Calculated properties

BaSrZrTiO6 in Pmmm, under an applied pressure of 6 GPa | DFT-PBE | d_max from Ti to its first coordination shell 2.035 Å | dilatation ΔV/V -3.470 %
TaS2, sheet, +1% biaxial strain in its plane | DFT-PBE | min. optical phonon freq. at Γ (imag. as negative) 213.6 cm-1
RhAl3Cu2 in P4mm, at 1.5 GPa | PET-OMat-S (machine-learned potential) | volume 14.1 A^3/atom
MnCl2 in C2/m, -1.2% (001) biaxial strain | rVV10 | magnetic moment 0.00 Bohr magnetons per atom
Ba2PbSnO6 in P4/mmm, +0.75% axial strain in the [100] direction | DFT-PBEsol | strain energy 0.460 meV atom⁻¹ | σ (uniaxial, tension positive) 1.448 GPa
ZrV2SSe5 in P3m1, -2.4% (0001) biaxial strain | DFT (LDA) | N(E) within ~0.2 eV of EF 0.620 states/eV per atom | spin polarisation in the vicinity of the Fermi level -0.42 % | largest single-site spin moment (m_max) 0.429 μ_B
NiCoSi in Pnma | DFT-PBEsol (remark: doubtful: the average over energy may be far from the value at the Fermi level itself, and can even change the other way) | N(E) within ~0.4 eV of EF 0.713 states/eV per atom
ordered Hg0.5Zn0.5S in P3m1, -1.6% (0001) biaxial strain | Stillinger-Weber (force field) | strain energy 4.782 meV atom⁻¹ | avg. in-plane stress (+ = tension) -2.102 GPa
zinc-blende CdS in F-43m | DFT-PBEsol | density 4.835 g/cm3 | mean nearest-neighbor separation 2.526 Å | a-axis lattice constant 5.833 Å | average distance from the Cd site to its 4 nearest neighbors 2.526 Å [lab value: density = 4.835 g/cm³ (hawleyite, X-ray density), a = 5.818 Å (β (cubic))]
CdSn2ZnO4 in P4mm, under an applied pressure of 6 GPa | PBE+D3(BJ) | volume 14.2 A^3/atom
Pt5NiGe2Si2 in Cm, -1% biaxial strain in the (001) plane | SevenNet-l3i5 (machine-learned potential) | volume 15.3 A^3/atom
Sn3Se5S, 2D sheet, biaxial strain ε∥ = +1% | LAK (remark: doubtful) | ionization potential 6.65 eV
LaBr2, sheet, +4% biaxial strain in its plane | r2SCAN+D3(BJ) | vacuum work function 3.90 eV
Ca3AsSb in Pmm2, +2% biaxial strain in (001), no Poisson relaxation | vdW-DF-cx | strain energy 6.830 meV atom⁻¹ | avg. in-plane stress (+ = tension) 1.474 GPa
Pt6AgZn in P4/mmm, +1% axial strain in the [100] direction | DFT-PBEsol | c lattice constant 7.778 Å | density 18.67 g/cm3 | mean nearest-neighbor separation 2.726 Å | smallest first-neighbour distance of platinum 2.708 Å | d_max from Pt to its first coordination shell 2.814 Å | mean transverse strain ε_trans -0.397 %
CdSn5O6 in P4mm | DFT-PBE (remark: doubtful: it includes the strain energy of another functional's geometry) | formation energy from the elements -1.06 eV atom⁻¹
GeSi5 in Imm2, under an applied pressure of 4 GPa | PET-OMat-S (machine-learned potential) | min. optical phonon freq. at Γ (imag. as negative) 115.7 cm-1
Hf2TaNb2C5 in C2/m | DFT-PBEsol | N(E) within ~0.2 eV of EF 0.310 states/eV per atom
Ag2CuSn in Pmm2 | DFT-PBEsol | N(E) within ~0.2 eV of EF 0.278 states/eV per atom
MgAl2S2Se2 in R-3m | DFT (LDA) | electron effective mass 0.19 mₑ
ReWS2Se2 in P3m1 | r2SCAN+rVV10 | N(E) within ~0.2 eV of EF 0.485 states/eV per atom
Ti12In2SnSi in P-6m2 | DFT-PBEsol | N(E) within ~0.4 eV of EF 1.122 states/eV per atom
C, 2D sheet, biaxial strain ε∥ = -0.5% | DFT-r2SCAN | mean nearest-neighbor separation 1.411 Å | out-of-plane distance between the outermost atoms 0.000 Å | smallest first-neighbour distance of carbon 1.411 Å | d_max from C to its first coordination shell 1.411 Å
SnSiGe2 in P3m1, at 6 GPa | DFT-PBE | volume 23.6 A^3/atom
In3GaP3Sb in Pmm2 | DFT-PBEsol | formation energy from the elements -0.16 eV atom⁻¹
Mg2LiGe in F-43m | DFT-PBE | formation energy from the elements -0.12 eV atom⁻¹
cubic KTaO3 | DFT-PBE (remark: without LO-TO splitting) | highest Γ-point phonon frequency 506 cm-1 [lab value: highest zone-centre phonon = 546 cm⁻¹ (single crystal, 300 K, hyper-Raman scattering)]
Cu2CdSnO4 in P-3m1, -1% axial strain in the [1-100] direction | DFT-PBEsol (remark: doubtful) | magnetic moment 0.07 Bohr magnetons per atom
Pb7S6Se in C2/m, +1% axial strain in the [001] direction | DFT-r2SCAN | d_max from Pb to its first coordination shell 3.061 Å | mean transverse strain ε_trans -0.338 %
In3Na5O4 in Pmm2, -0.5% axial strain in the [010] direction | revPBE | strain energy 0.054 meV atom⁻¹ | σ (uniaxial, tension positive) -0.189 GPa
BiPb2TaO6 in Pmm2 | DFT-PBE (remark: without LO-TO splitting) | highest Γ-point phonon frequency 811 cm-1
Ba2SrTi3O9 in P4mm, +1.6% (001) biaxial strain | DFT-PBEsol (remark: doubtful) | directionally averaged hole effective mass (harmonic mean) 1.201 mₑ